First-principles data

Q: What does r²SCAN give for Ti2CuAl3 (R-3m) (+0.75% biaxial strain in the (11-20) plane)?
A: The magnetic moment is 0.31 Bohr magnetons per atom.

Task: estimate the r²SCAN+D3(BJ) result for CaOF (C2/m, #12).
Answer: static dielectric constant κ 7.5

Task: estimate the LDA result for TiZrGeSe6 (R3) (remark: doubtful: it includes the strain energy of another functional's geometry).
Answer: E$_f$ -0.80 eV/atom

Q: What does HSE06+D3(BJ) give for Mo2ReS5Te (Cm) (remark: doubtful: the cell and its end members may not have kept one structure)?
A: The ΔH$_{mix}$ relative to Mo$_3$S$_5$Te (Cm) and Re$_3$S$_5$Te (Cm) is 16.07 meV/atom.

Q: What does PET-MAD-S 1.6 (machine-learned potential) give for BaO (P42/mnm)?
A: The energy relative to the rock-salt phase is 94.82 meV/atom.

Task: estimate the GGA-PBEsol result for Al5N2As3 (Imm2) (remark: without LO-TO splitting).
Answer: highest optical phonon frequency at Γ 681 cm^-1

Q: What does evGW0@r²SCAN give for ordered Na$_{0.5}$Li$_{0.5}$BeSb (P-3m1, #164) ([11-20] axis strained uniaxially by +3.6%)?
A: The theoretical E$_g$^dir is 1.942 eV.

Task: estimate the HSEsol result for HfTeSe (C2/m, #12) (6 GPa).
Answer: theoretical electronic band gap 0.00 eV

Q: What does GGA-PBEsol give for TiHgSe2 (R3m)?
A: The E$_f$ is -0.82 eV/atom.

Task: estimate the HSE result for InAg$_2$Ti (P4mm, #99).
Answer: theoretical electronic band gap 0.00 eV

Task: estimate the DD-RSH-CAM result for V$_2$SnSrO$_8$ (P-3m1, #164) (under biaxial strain of -4.5% in the (11-20) plane).
Answer: theoretical E$_g$^dir 6.922 eV

Q: What does r²SCAN give for Sr$_2$BaLi$_3$P$_3$ (R32, #155)?
A: The E$_f$ is -1.06 eV/atom.

Task: estimate the r²SCAN result for ordered SrGaAlTe$_{2.5}$S$_{1.5}$ (P1, #1).
Answer: static dielectric constant κ 10.5

Q: What does PET-OMat-S (machine-learned potential) give for Pb$_3$O$_4$ (Pbam, #55) (under biaxial strain of +0.75% in the (100) plane)?
A: The mean atomic volume is 18.0 Å³/atom.
Measurements on unstrained Pb3O4 (P42/mbc) find a volume of 18.20 Å³/atom (293 K, diffraction).

Task: estimate the OFR2 result for ZnAuTa$_2$ (P4/mmm, #123).
Answer: DOS within ~0.2 eV of E$_F$ 0.553 states/eV per atom and mean Fermi velocity ⟨v$_F$⟩ 5.533 10⁵ m/s

Task: estimate the r²SCAN result for Li$_3$Ca$_2$ (P-3m1, #164).
Answer: theoretical electronic band gap 0.00 eV

Q: What does optB88-vdW give for ordered In$_{0.5}$Al$_{0.5}$Ge (P4/mmm, #123)?
A: The mean atomic volume is 21.6 Å³/atom.

Task: estimate the r²SCAN result for NbTa$_2$Sb (Ama2, #40).
Answer: λ 0.333 and average distance an electron travels between collisions at 300 K 5.470 nm

Task: estimate the r²SCANh result for Zn$_2$MgO$_3$ (P3m1, #156) (under biaxial strain of +2% in the (0001) plane).
Answer: theoretical E$_g$^dir 2.602 eV
In experiments on Zn2MgO3 (alloy, P63mc), the band gap is 3.99 eV (film, optical transmission).

Q: What does GGA-PBEsol give for Hf3TiN3 (R3m)?
A: The wavenumber of the lowest-lying optical phonon at the Brillouin zone centre (negative if imaginary) is 35.70 cm^-1.

Q: What does HISS give for Zn3Al (C2/m) (+2% biaxial strain in the (010) plane)?
A: The theoretical electronic band gap is 0.00 eV.

Q: What does HSE give for Ni$_2$W (Immm, #71)?
A: The DOS within ~0.2 eV of E$_F$ is 0.381 states/eV per atom and the mean Fermi velocity ⟨v$_F$⟩ is 6.528 10⁵ m/s.

Q: What does HSE give for MgZr$_2$ScN (P4/mmm, #123) (biaxially strained by +2.4% in the (001) plane, cell otherwise fixed)?
A: The DOS within ~0.2 eV of E$_F$ is 0.384 states/eV per atom, the E$_{strain}$ is 20.38 meV/atom and the average of the two in-plane principal stresses (tension taken as positive) is 6.996 GPa.

Q: What does PET-MAD-S 1.6 (machine-learned potential) give for K3ZnF6 (P-1) (-3% biaxial strain in the (001) plane)?
A: The E$_{strain}$ is 3.027 meV/atom and the average of the two in-plane principal stresses (tension taken as positive) is -0.817 GPa.

Task: estimate the r²SCAN result for Pt$_2$CaB$_2$C (I4/mmm, #139).
Answer: ρ$_0$ × λ (∥ c) 29.91 10⁻¹⁶ Ω m²

Q: What does r²SCAN give for LiScO2 (I-42d)?
A: The CBM effective mass is 1.02 m_0.

Task: estimate the r²SCAN result for Zn$_2$CdBeSe$_4$ (R3m, #160).
Answer: ρ 5.180 g cm⁻³, mean nearest-neighbour (NN) spacing 2.395 Å, cell length a 3.986 Å, lattice parameter c 39.71 Å and mean Se-site bond distance (CN = 4) 2.460 Å

Q: What does r²SCAN give for Ag$_3$Au$_2$ (R-3m, #166)?
A: The E$_f$ is -0.05 eV/atom.

Q: What does r²SCAN give for TlKTeSe$_4$ (Cm, #8)?
A: The shortest Tl nearest-neighbour distance is 3.300 Å and the d$_{max}$ from Tl to its first coordination shell is 3.905 Å.

Q: What does PET-OMat-S (machine-learned potential) give for CuAuBa$_2$P$_2$ (P-6m2, #187)?
A: The B$_0$ is 59 GPa.

Task: estimate the HISS result for LiC2HO2 (P-1) (+1.5% uniaxial strain along [100]).
Answer: theoretical electronic band gap 5.24 eV

Q: What does SOGGA give for CuNiGe3O8 (Cm) (remark: doubtful: the gap is so narrow that the bands may be inverted)?
A: The CBM effective mass is 3.88 m_0.